| Crystal | Symmetry | Case | Theory | Remark | Electron effective mass m* [m₀] | expt. |
|---|---|---|---|---|---|---|
| HgS | R3m | - | TASK | - | 0.04 | HgS (sphalerite, F-43m): electron mass = 0.045 m_e |
| C52H46S4 | P-1 | - | r2SCAN+D3(BJ) | doubtful | 2.38 | - |
| BeSe | P63/mmc | at 2 GPa | HISS | - | 0.36 | - |
| ordered Cd0.8Mg0.2Se0.1S0.1Te0.8 | P1 | at 6 gigapascals | r²SCAN | - | 0.14 | - |
| Sn2BiNbO6 | R3 | - | mBJ | - | 2.35 | - |
| Pb4H6Cl10Si4 | P-1 | at 1.5 GPa | LDA | - | 0.76 | - |
| TiRuAl2 | F-43m | +1.5% biaxial strain in the (111) plane | MVS | - | 0.47 | - |
| SrCa2PbTe4 | P2/m | - | r²SCAN | doubtful | 0.40 | - |
| CsPo | Pbam | ε_biax = +3% in the (001) plane | optB88-vdW | - | 0.69 | - |
| HgInTeI | P3m1 | - | HSE06+D3 | - | 0.15 | - |
| α-nitrogen | Pa-3 | - | r2SCAN+D3(BJ) | - | 1.72 | - |
| ordered Ge0.4Si0.6 | Imma | ε_biax = +1% in the (010) plane | PBEsol | doubtful: the gap is so narrow that the bands may be inverted | 0.18 | - |
| CsCl-type BaO | Pm-3m | - | mTASK | - | 0.46 | BaO (phase not stated): electron mass = 0.86 m_e (500 to 700 K, polaron, Hall mobility) |
| In2Mg2S3Te2 | P-3m1 | - | BEEF-vdW | - | 0.35 | - |
| molybdenum diselenide | P-6m2 | - | r2SCAN+rVV10 | - | 0.62 | MoSe2 (1H monolayer, P63/mmc): electron mass = 0.8 m_e (monolayer, temperature dependence of Shubnikov-de Haas oscillation amplitude) |
| BaAl2O4 | P6322 | -1.2% uniaxial strain along [0001] | AK13 | - | 0.57 | - |
| strontium pyrotantalate | Cmc2_1 | uniaxial [010] strain of +1.5% | PBEsol | - | 0.67 | - |
| C2H6Hg2O6S2 | C2/c | at 4.5 gigapascals | HSE06+D3(BJ) | - | 0.66 | - |
| Ir2Ca3O6 | R-3c | - | PBEsol | - | 1.32 | - |
| AlLaF6 | Fm-3m | uniaxial [110] strain of -2% | HSE06 | - | 0.64 | - |
| ordered Hf0.5Ti0.5NiSi | R3m | ε_biax = -0.5% in the (0001) plane | PBEsol | - | 0.72 | - |
| rhombohedral CuScO2 | - | ε_biax = +4.5% in the (0001) plane, all other strains zero | PBEsol+U | - | 0.88 | - |
| Bi2MgCaRb2 | P-4m2 | - | HSE06 | - | 0.11 | - |
| zircon gadolinium vanadate | - | uniaxial [110] strain of +1.5% | PBEsol | - | 1.03 | - |